When the (010) surface of In3AsSb2 (Imm2) (13.5 Å film) is calculated with rSCAN (remark: doubtful: it includes the strain energy of another functional's geometry), the γ_surf is 0.43 J m-2.
We ran PET-OMat-S (machine-learned potential) on a neutral Sn-on-Ge antisite defect (site 1 of 2) in monoclinic Sn3Ge2SiN8 (Pm) (28-atom cell, μi = μi(pure element)) and found that its defect formation energy is 0.62 eV.
We ran rev-vdW-DF2 on Al substituting for Ge (site 1 of 4) in Ge4SSe3 (Pm) (12.5% Al) and found that its net μ_spin per cell is 0.995 μ_B and its largest on-site spin moment is 0.153 μ_B.
We ran r2SCAN on Ba-site Cs in double perovskite Ba2NaOsO6 (1 out of 8) and found that its largest on-site spin moment is 0.327 μ_B.
When the (010) surface of PtNiSi2 (Pmn21) (16.2 Å film) is calculated with LDA (remark: doubtful: it includes the strain energy of another functional's geometry), the γ_surf is 2.32 J m-2.
When a (10-10) thin film of Ru (approximately 12 Å thick) is calculated with PBE, the electronic DOS in a window of about ±0.2 eV centered on the Fermi energy is 1.218 states/eV per atom.
When Hg-site Tl in rhombohedral MgHgSeTe (R3m) (Tl doping level: 14.3%) is calculated with LAK (remark: doubtful), the net μ_spin per cell is 0.926 μ_B.
We ran PBEsol on monoclinic Na4Ni2AlGaF14 (C2/m) (remark: not the ground state) and found that its maximum phonon frequency at Γ (simulation cell) is 614.8 1/cm, its largest on-site spin moment is 1.644 μ_B and its enthalpy of mixing ΔH_mix from the Imma end members Na2NiAlF7 and Na2NiGaF7 is -0.093 meV atom⁻¹.
When TiPtCuAl3 (Amm2) is calculated with EAM (force field) (remark: doubtful: it relaxed to a cell whose proportions differ from the given one's by over 8%), the volume per atom is 15.3 Å³/atom.
We ran LDA on a (11-20)-oriented rhombohedral HgZnSe2 surface (R3m) (10.4-Å-thick slab) and found that its electron affinity χ is 4.62 eV.
When a 2D form of WPBr is calculated with HSE06 (remark: doubtful), the electron affinity χ is 2.62 eV.
When rock-salt HfN (Fm-3m) is calculated with r2SCAN, the volume per atom is 11.6 Å³/atom. As measured, it has a volume of 11.53 Å³/atom (diffraction).
We ran rev-vdW-DF2 on trigonal WMoSe3Te (P3m1) and found that its lattice parameter a is 3.359 Å and its lattice parameter c is 26.60 Å.
We ran PBEsol on a (10-10)-oriented hexagonal FeSe surface (P63/mmc) (9.7-Å-thick slab) and found that its total magnetic moment per atom is 0.99 Bohr magnetons per atom.
We ran optB88-vdW on a (010)-oriented orthorhombic Cd2SnO4 surface (15.2-Å-thick slab) and found that its electron affinity χ is 5.63 eV.
We ran SevenNet-l3i5 (machine-learned potential) on rhombohedral GeBi2Te4 (R-3m) (remark: doubtful: it includes the strain energy of another functional's geometry) and found that its formation enthalpy is -0.20 eV/atom. Experiment gives it a formation enthalpy of -114 kJ/mol, or -0.169 eV/atom.